1. Nb3 Ni1 Ru4 in I4/mmm: DFT (PBEsol) atomic volume 14.7 Å³/atom
2. CsGeO6Cl in P312: MACE-MPA-0 (machine-learned potential) min. optical phonon freq. at Γ (imag. as negative) -92.02 cm-1
3. Pb3 S2 Se2 Sn1 in Pmm2, +0.5% uniaxial strain along [100]: hybrid DFT (HSE06) calculated energy band gap 0.39 eV
4. Au2Ag6P in Immm: DFT (PBEsol) atomic volume 16.5 Å³/atom
5. Ga1 Hf1 Zn1 in P6₃/mmc: DFT (PBEsol) formation enthalpy -0.42 eV per atom
6. Al5 Ir1 Ni3 Ru1 in P-1, P-1 order with 33% unlike pairs: hybrid DFT (HSE06) calculated energy band gap 0.00 eV
7. AuSbAs in P213, at 4 GPa: SCAN average DOS within approximately ±0.4 eV of the Fermi level 0.371 states/eV per atom
8. Fe8 Mn1 Pd3 in Pmmm: PBEsol+SOC average DOS within approximately ±0.4 eV of the Fermi level 0.930 states/eV per atom, largest atomic spin magnetic moment 3.364 Bohr magnetons, max. abs. orbital moment on a single atom 0.073 Bohr magnetons
9. Ba2 Mo1 O6 Zn1 in Fm-3m: hybrid DFT (HSE06) calculated direct band gap 3.793 eV
10. Co1 In2 Pd3 in Cm, on the lattice of CoCu3In2: DFT (PBEsol) mean nearest-neighbor separation 2.600 Å, avg. NN distance at the Pd site (12 neighbors) 2.744 Å
11. Fe3 O3 S2 Sr2 in Pbam: DFT (PBEsol) unit-cell edge length a 7.180 Å, unit-cell edge length b 10.05 Å, unit-cell edge length c 3.922 Å, density ρ 5.341 g/cc, mean nearest-neighbor separation 2.194 Å
12. Co3 Mn1 Pt2 in C2/m, +1.5% uniaxial strain along [010]: DFT (PBEsol) atomic volume 12.4 Å³/atom
13. Au1 Rh1 Ta1 in I4mm, -3.6% biaxial strain in the (001) plane: DFT (r2SCAN) average DOS within approximately ±0.2 eV of the Fermi level 0.551 states/eV per atom, average v_F 4.097 10⁵ m/s, energy relative to the unstrained structure 50.93 meV atom⁻¹, half-trace of the in-plane stress tensor (compression negative) -13.55 GPa
14. Nb1 O4 V1 in Pmn2₁: DFT (PBEsol) average DOS within approximately ±0.4 eV of the Fermi level 0.503 states/eV per atom, spin polarization ratio near the Fermi energy 62.73 %, isotropic shear modulus μ (Hill approximation) 45.87 GPa, Hill-averaged Young's modulus 118.1 GPa, largest atomic spin magnetic moment 1.402 Bohr magnetons, ν_H 0.287
15. Al1 Pt7 in Fm-3m, at 4 GPa: r2SCAN+SOC (remark: doubtful) average DOS within approximately ±0.2 eV of the Fermi level 0.924 states/eV per atom
16. Ag1 Cd1 In1 Se3 in P1, Cm order with 71% unlike pairs: DFT (r2SCAN) atomic volume 28.4 Å³/atom
17. Mn3Co4Pt in P-4m2: MVS net magnetic moment μ 0.38 Bohr magnetons per atom
18. N2 P1 U2 in I4/mmm: PBEsol+SOC (remark: doubtful) calculated energy band gap 0.00 eV
19. C₇H₃ClN₂O₂ in P-1, at 1.5 GPa: r2SCAN+D3(BJ) atomic volume 11.1 Å³/atom [experiment: C7H3ClN2O2 (P-1) at ambient pressure: volume = 12.91 Å³/atom (294 K, diffraction)]
20. N2 Sr1 Zr1 in I-42d, at 6 GPa: DFT (PBEsol) m_e* 0.70 mₑ
21. Co4RhAl5 in P4/mmm: PBEsol+SOC calculated energy band gap 0.00 eV
22. Ca1 S3 Zn2 in C2/m: DFT (PBEsol) (remark: without LO-TO splitting) highest optical phonon frequency at Γ 307 cm-1
23. Mo1 Pt2 Se5 Te1 in P3m1: DFT (LDA) (remark: doubtful: it includes the strain energy of another functional's geometry) formation enthalpy -0.26 eV per atom
24. Be1 Ge1 Pb2 Te4 in Cmmm: PET-OMat-S (machine-learned potential) formation enthalpy -0.06 eV per atom
25. Ge1 Mg2 O4 in I-42d: DFT (PBEsol) elastic constant C33 100.3 GPa, elastic constant C44 58.85 GPa
26. In7NAs3Sb3 in R3m: vdW-DF3-opt1 average DOS within approximately ±0.4 eV of the Fermi level 0.131 states/eV per atom
27. Co1 Ge2 Pt2 Ti1 in P-6m2, at 6 GPa: hybrid DFT (HSE06) calculated energy band gap 0.00 eV
28. Co7 Ta2 in C2/m: DFT (r2SCAN) atomic volume 12.1 Å³/atom
29. Lu1 N2 Y1 in P-3m1, at 4 GPa: optB88-vdW atomic volume 13.7 Å³/atom
30. Cd1 Cu2 S4 Sn1 in P1: WC average DOS within approximately ±0.4 eV of the Fermi level 0.290 states/eV per atom
31. Bi2 Mg1 O6 in Cmmm: MACE-MPA-0 (machine-learned potential) isotropic shear modulus μ (Hill approximation) 51.14 GPa, Hill-averaged Young's modulus 133.5 GPa, relative energy vs. P42/mnm ordering 45.40 meV atom⁻¹, ν_H 0.305, polycrystalline longitudinal elastic wave velocity v_l 4.995 km/s, v_t (polycrystal) 2.645 km/s
32. H2 N1 Tl1 in P2₁/m: rev-vdW-DF2 harmonic average of the effective mass of holes over crystal directions 0.868 mₑ